Computed values

compound & symmetry & case & theory & remark & result & observed \\
\hline
Al$_4$PtRu (11$\bar{2}$0) & R$\bar{3}$m & 8.3 Å thick layer & BEEF-vdW & - & density of states N(E) averaged over approximately E$_F$ ± 0.2 eV 0.394 states/eV per atom & - \\
GdCuO3 & Pnma & (100) surface, 6.2 Å film & r²SCAN & - & net magnetic moment μ 1.4 μB per atom & - \\
MgKRbH$_4$ & I4mm & - & sX-LDA & - & calculated energy band gap 3.7 eV & - \\
hP12-WB2 & P63/mmc & Au substituting for W, 6.25% Au & HSE06 & - & density of states N(E) averaged over approximately E$_F$ ± 0.4 eV 0.208 states/eV per atom & - \\
HfS3 & P21/m & Ga substituting for S (site 2 of 3), 1 in 24 & PET-MAD-S 1.6+D3(BJ) (machine-learned potential) & - & substitutional energy 1.1 eV & - \\
layered NbLiO$_2$ & - & vanadium incorporated on the niobium sublattice, 1 out of 8 & PBEsol & - & substitutional energy 0.3 eV & - \\
ordered In$_{0.2}$Ga$_{0.8}$N & Imm2 & carbon incorporated on the nitrogen sublattice (next to 2 Ga and 2 In), 1 out of 15 & AK13 & - & calculated largest gap near E$_F$ 0.778 eV; calculated occupied-unoccupied gap 0.778 eV & In0.2Ga0.8N (alloy, P63mc): band gap 2.66 eV (film, 45 nm, band-edge photoluminescence peak) \\
ZnRu$_2$La$_6$ & C2/m & - & r2SCAN+D3(BJ)-ATM & - & density of states N(E) averaged over approximately E$_F$ ± 0.4 eV 0.953 states/eV per atom & - \\
Cu$_4$Ag$_5$ & R3 & cadmium incorporated on the silver sublattice (site 1 of 3), 1 out of 20 & MS0 & - & density of states N(E) averaged over approximately E$_F$ ± 0.4 eV 0.281 states/eV per atom & - \\
TiPtCuAl & F-43m & (110) surface, 4.3 Å film & r2SCAN+SOC & - & γ$_{surf}$ 1.8 J/m2 & - \\
ScSr$_2$SbO$_6$ & I4/m & neutral antimony-on-strontium antisite, calculated in a cell of 30 atoms & LC-ωPBE & doubtful & calculated largest gap near E$_F$ 6.469 eV & - \\
ZnAuGe (110) & F$\bar{4}$3m & 10.7 Å thick layer & SevenNet-l3i5 (machine-learned potential) & - & γ$_{surf}$ 0.5 J/m2 & - \\
PdWNb$_6$ (100) & I4/mmm & 6.9 Å thick layer & HSE12 & - & electron work function 4.3 eV & - \\
Y2ZnGeN4 & Pm & C substituting for N (next to 2 Ge), 1 in 16 & r²SCAN & - & substitutional energy 2.5 eV & - \\
MgCd3Ta2Pd18 & I4mm & - & r2SCAN+D3(BJ)-ATM & - & density of states N(E) averaged over approximately E$_F$ ± 0.4 eV 0.638 states/eV per atom & - \\
CoLiNa$_2$H$_6$ (11$\bar{2}$0) & P$\bar{3}$m1 & 10.0 Å thick layer & r2SCAN+rVV10 & - & γ$_{surf}$ 0.5 J/m2 & - \\
InScMgCa & F$\bar{4}$3m & hafnium incorporated on the scandium sublattice, 1 out of 8 & r²SCAN & - & density of states N(E) averaged over approximately E$_F$ ± 0.4 eV 0.629 states/eV per atom & - \\
Al$_2$Ga$_2$TeSe$_3$ & P3m1 & neutral selenium vacancy (site 2 of 6), vs. pure elements, 48 atoms/cell & HSE06+D3(BJ) & doubtful: it includes the strain energy of another functional's geometry & formation energy 3.7 eV & - \\
NbAsSe$_5$ & P2$_1$/m & - & rVV10 & without LO-TO splitting & highest phonon wavenumber at q = 0 (without LO–TO splitting) 282 cm-1 & - \\
ordered ZnSe$_{0.5}$Te$_{0.5}$ & I$\bar{4}$2m & - & r²SCAN & - & hole effective mass m$_h$* harmonically averaged over directions 0.255 m0 & - \\
Ge$_2$Si$_5$C & Amm2 & nitrogen incorporated on the carbon sublattice, 1 out of 4 & PBEsol & - & substitutional energy -1.3 eV & - \\
Ir$_7$Mo & Fm$\bar{3}$m & neutral molybdenum-on-iridium antisite (next to 12 Ir), calculated in a cell of 32 atoms & optB88-vdW & - & density of states N(E) averaged over approximately E$_F$ ± 0.4 eV 0.840 states/eV per atom & - \\
KCdCO3F & P-6c2 & - & r²SCAN & - & cell length a 5.124 Å; unit cell dimension c 8.900 Å & a = 5.135, c = 8.846 Å \\
hexagonal CdSe & - & zinc incorporated on the cadmium sublattice, 1 out of 18 & r²SCAN & - & cell length a 4.320 Å; unit cell dimension c 7.051 Å; mean dopant–neighbour distance over the 4 closest atoms 2.484 Å; atomic volume change ΔΩ/Ω$_0$ -1.292 % & - \\